Within DFT (LDA), Cr on the Au site in beta-Ti₃Au (1 out of 8) is found to have a density of states within about 0.4 eV of the Fermi energy of 1.268 states/eV per atom. NiAl₁₂ [#204] was studied in hybrid DFT (HSE06), where its density of states within about 0.4 eV of the Fermi energy equals 0.343 states/eV per atom. Na on the Ca site in Ba₃Sr₃Ca [#176] (16.7% Na doping) was studied in DFT (r2SCAN), where its density of states within about 0.4 eV of the Fermi energy equals 1.452 states/eV per atom. Within DFT (r2SCAN), In substituting for Ir in Sc2IrAg [P4/mmm] (1 in 8) is found to have a density of states within about 0.4 eV of the Fermi energy of 0.602 states/eV per atom. Within OFR2, RuSn₂ [#140] is found to have a density of states within about 0.4 eV of the Fermi energy of 0.654 states/eV per atom. WCr₄ [#87] was studied in DFT (r2SCAN), where its density of states within about 0.4 eV of the Fermi energy equals 0.659 states/eV per atom. Experiment gives FeGe2 (I4/mcm) an ordered moment of 1.2 μB (for Fe). CuAl2-type FeGe₂ was studied in hybrid DFT (HSE06), where its density of states within about 0.4 eV of the Fermi energy equals 0.259 states/eV per atom, its spin polarization near the Fermi level equals 22.77 % and its largest local spin magnetic moment μ_spin equals 2.687 μB. Mo on the Fe site (next to 3 Fe, 3 Ga and 6 Mn) in Mn₅Fe₅Ga₂ [#12] (6.67% Mo doping) was studied in DFT (r2SCAN) (remark: doubtful), where its density of states within about 0.4 eV of the Fermi energy equals 0.844 states/eV per atom, its spin polarization near the Fermi level equals -13.62 %, its net spin magnetic moment per cell equals 77.19 μB and its largest local spin magnetic moment μ_spin equals 3.149 μB. A neutral Au vacancy (site 3 of 3) in Ba2MgAu4Zn3 [P-4m2] (30-atom cell) was studied in HSEsol, where its density of states within about 0.4 eV of the Fermi energy equals 0.428 states/eV per atom. A neutral Si antisite on the Pt site (site 2 of 3) in ordered YPt₂Ge₁.₅Si₀.₅ [#115] (30-atom simulation cell) was studied in DFT (r2SCAN), where its density of states within about 0.4 eV of the Fermi energy equals 0.352 states/eV per atom. Within r2SCAN+D3(BJ), a neutral vacancy on the Ga sublattice (site 2 of 3) in Ga₃BN₂As₂ [#8] (32-atom simulation cell) is found to have a density of states within about 0.4 eV of the Fermi energy of 0.183 states/eV per atom. Within MS0, a neutral vacancy on the W sublattice in ordered W₀.₅Mo₀.₅Al [#99] (32-atom simulation cell) is found to have a density of states within about 0.4 eV of the Fermi energy of 0.489 states/eV per atom. Within r2SCAN+SOC, La₂Ir₂Au [#10] is found to have a density of states within about 0.4 eV of the Fermi energy of 0.578 states/eV per atom. Within HSEsol, a neutral Zn-on-Sn antisite in Mg3Zn2Sn [P4/mmm] (54-atom cell) is found to have a density of states within about 0.4 eV of the Fermi energy of 0.306 states/eV per atom. Within DFT (r2SCAN), a neutral Pd vacancy (site 2 of 4) in YZr2Pd9 [P4/mmm] (24-atom cell) is found to have a density of states within about 0.4 eV of the Fermi energy of 0.138 states/eV per atom. Within hybrid DFT (HSE06), YRhPtSi₂ [#67] is found to have a density of states within about 0.4 eV of the Fermi energy of 0.259 states/eV per atom. Within DFT (LDA), MnCo₄Ni₂ [#8] is found to have a density of states within about 0.4 eV of the Fermi energy of 1.487 states/eV per atom, a spin polarization near the Fermi level of -26.54 % and a largest local spin magnetic moment μ_spin of 1.568 μB. A neutral vacancy on the Ru sublattice (next to 9 Al, 1 Ni and 4 Ru) in Ru₃NiAl₆ [#38] (30-atom simulation cell) was studied in DFT (r2SCAN), where its density of states within about 0.4 eV of the Fermi energy equals 0.347 states/eV per atom. A neutral vacancy on the Ga sublattice (9-fold site) in Lu₅Ga₃O [#69] (36-atom simulation cell) was studied in DFT (r2SCAN), where its density of states within about 0.4 eV of the Fermi energy equals 0.495 states/eV per atom. Pd₃Se₈ [#148] was studied in vdW-DF2, where its density of states within about 0.4 eV of the Fermi energy equals 0.566 states/eV per atom. Ru₂TaNbC₃ [#2] was studied in r2SCAN+SOC, where its density of states within about 0.4 eV of the Fermi energy equals 0.377 states/eV per atom. Within HSEsol, a neutral vacancy on the Pd sublattice (site 4 of 6) in Pd₉GaSn₂ [#107] (24-atom simulation cell) is found to have a density of states within about 0.4 eV of the Fermi energy of 0.285 states/eV per atom. Within hybrid DFT (HSE06), Au on the Ga site in Ta₂GaC MAX phase (1 out of 8) is found to have a density of states within about 0.4 eV of the Fermi energy of 0.296 states/eV per atom. A neutral interstitial N atom in Au₄Ag₇Sb [#12] (36-atom simulation cell) was studied in MGGAC, where its density of states within about 0.4 eV of the Fermi energy equals 0.250 states/eV per atom. Within DFT (r2SCAN), a neutral Zn antisite on the Au site in Au₄Zn₃In [#123] (32-atom simulation cell) is found to have a density of states within about 0.4 eV of the Fermi energy of 0.231 states/eV per atom. Within hybrid DFT (HSE06), a neutral vacancy on the Ir sublattice in IrCu₃ [#194] (24-atom simulation cell) is found to have a density of states within about 0.4 eV of the Fermi energy of 0.467 states/eV per atom. ordered Ta₀.₅Nb₀.₅Co₄Al [#156] was studied in DFT (r2SCAN), where its density of states within about 0.4 eV of the Fermi energy equals 0.969 states/eV per atom, its spin polarization near the Fermi level equals -36.78 % and its largest local spin magnetic moment μ_spin equals 1.833 μB. A neutral As antisite on the Sn site (site 3 of 3) in Ba₂Au₃Sn₄As [#115] (30-atom simulation cell) was studied in DFT (r2SCAN), where its density of states within about 0.4 eV of the Fermi energy equals 0.368 states/eV per atom. Within DFT (r2SCAN), Mg on the Ca site in SrCa₂Pt₉ [#12] (1 out of 6) is found to have a density of states within about 0.4 eV of the Fermi energy of 0.542 states/eV per atom. N on the O site in Ru₄Cu₃O₁₂ [#204] (1 out of 24) was studied in DFT (r2SCAN), where its density of states within about 0.4 eV of the Fermi energy equals 0.609 states/eV per atom. A neutral Zn antisite on the Mg site in MgIrZn [#12] (36-atom simulation cell) was studied in hybrid DFT (HSE06), where its density of states within about 0.4 eV of the Fermi energy equals 0.399 states/eV per atom. Sc₂ZnGa [#123] was studied in SOGGA, where its density of states within about 0.4 eV of the Fermi energy equals 0.654 states/eV per atom.